When tetragonal Ra2HfSi2O8 in P4bm is calculated with r²SCAN, the ΔEf is -3.3 eV per atom.
We ran r2SCAN+U on triclinic MnTiSiO5 in P-1 and found that its rigidity modulus is 67 GPa and its modulus of elasticity is 172 GPa.
We ran r2SCAN, for the best-conducting or the mean polarisation on Ta4N5 in I4/m and found that its photon energy at which the imaginary part of the interband dielectric function reaches 1 (highest-conductivity polarization or polarization average) is 0.80 eV and its first plasmon energy Ep (best-conducting or mean polarisation) is 3.05 eV.
We ran r²SCAN on rock-salt germanium(II) sulfide in Fm-3m and found that its computed band-gap energy is 0.0 eV. Measurements on GeS (orthorhombic, Pnma) find a band gap of 1.8 eV.
We ran r2SCAN, from the optical spectrum on monoclinic W6MoRe2O24F3 in C2/m and found that its ħω_p (Drude) is 3.54 eV.
When tetragonal Ag3Ge5As2P4 in I-42m is calculated with HSE06, the computed band-gap energy is 0.9 eV.
We ran PBEsol on tetragonal SrPd2Al2 in I4/mmm and found that its volume per atom is 20 Å³ per atom.
We ran r²SCAN on Sc12C5S7 in P2/m and found that its ΔEf is -1.7 eV per atom.
We ran r²SCAN on the (110) face of tetragonal CoZn in P4/mmm and found that its work function is 4.4 eV.
We ran r²SCAN on tetragonal Rb4Si5O12 in P4_2/n and found that its magnetic moment per atom is 0.0 μB/atom.
When Ga2MoO6 in P42/mnm is calculated with AMSET without the carriers' screening of phonons (r2SCAN's bands fitted to HSE06's, with spin-orbit coupling), the polar optical phonon (POP) fraction of intrinsic electron scattering at 900 K is 99 %, the best-to-worst-axis S²σ ratio at 900 K from AMSET, at the electron concentration that maximizes the best-axis S²σ is 4.2, the AMSET power factor at 900 K and optimal electron doping along the most favourable axis is 5.6 μW/(cm K²), the AMSET n-type conductivity at 900 K for n = 10¹⁹ cm⁻³ is 6 S/cm and the AMSET-calculated mobility at 900 K for an electron concentration of 10¹⁹ cm⁻³ is 4 cm² V⁻¹ s⁻¹.
When hexagonal NiGa in P6/mmm is calculated with PBEsol, the magnetic moment per atom is 0.0 μB/atom.
When tetragonal CaAg2GeTe4 in I-42m is calculated with HSE06, the computed band-gap energy is 1.4 eV.
We ran the bands' velocities (r2SCAN, with PBEsol's spin-orbit correction) on hexagonal Sc2AsTe in P6_3/mmc (spin-orbit: if heavy) and found that its r2SCAN plasma energy including any spin-orbit correction is 3.27 eV.
When monoclinic molybdic anhydride in C2 is calculated with r2SCAN+U, at 0 K, by one route, the spontaneous polarization is 96.7 μC/cm2.
When rhombohedral Fe7Si6 in R-3 (double counting: fixed, bands: r2scan, kelvin: 600) is calculated with r2SCAN+DMFT at 600 K with a fixed double counting, the relative resistivity variation (assumed scattering rate 1/τ → 0.1/τ) is 1 %, the DMFT-calculated S²/ρ in the PM phase at 600 K is 1.2 μW/(cm K²) and the paramagnetic DMFT electronic thermal conductivity at 600 K is 3.3 W/m-K.
We ran perturbation theory (r2SCAN) on orthorhombic Sn3Te2Se in Pnma (temperature: 900, bands: hse06, carriers: holes, doping: 19) and found that its electronic dielectric constant supplied to AMSET is 18.8.
When hexagonal Ti2Nb3W5Si8N22 in P-6m2 is calculated with r²SCAN, the ρ is 7.28 g/cm^3, the energy relative to the most stable decomposition products is 30 meV atom⁻¹ and the density of states at the Fermi energy is 0.15 per eV per atom.
When orthorhombic boron monoxide in Immm is calculated with r²SCAN, the volume per atom is 12 Å³ per atom.
When rhombohedral Na3PdC2 in R-3m is calculated with vdW-DF-cx, the ρ is 2.84 g/cm^3, the energy relative to the most stable decomposition products is 212 meV atom⁻¹ and the density of states at the Fermi energy is 0.34 per eV per atom.
We ran HSE06 on β-dialuminium titanium pentaoxide and found that its BTE-calculated κ_latt in the direction of easiest heat flow at 600 K (DFT-HSE06) is 6.25 W/m-K.
We ran r²SCAN on the (10-11) face of trigonal TmGeO in P-3m1 and found that its specific surface energy is 1.1 J/m^2.
We ran r²SCAN on orthorhombic Fe2AlB2 in Cmmm and found that its volume per atom is 9 Å³ per atom. Experimentally, it has a volume of 9.28 Å³/atom (diffraction).
When orthorhombic Be2GeO4 in Pnma (temperature: 300) is calculated with r²SCAN, the r2SCAN Boltzmann-transport lattice thermal conductivity κl along the best-conducting direction at 300 K is 55.55 W/m-K, the directionally averaged lattice thermal conductivity κl at 300 K for a monoisotopic composition (Peierls–Boltzmann equation, r2SCAN) is 47.44 W/m-K, the Γ_4ph/Γ_total of heat-carrying phonons at 300 K (r2SCAN, BTE) is 1.9 %, the r2SCAN BTE mean free path Λ50 at 50% thermal conductivity accumulation at 300 K is 150.0 nm, the κL along a at 300 K (BTE, r2SCAN) is 55.55 W/m-K and the b-axis lattice thermal conductivity at 300 K from the Boltzmann transport equation with r2SCAN is 40.30 W/m-K.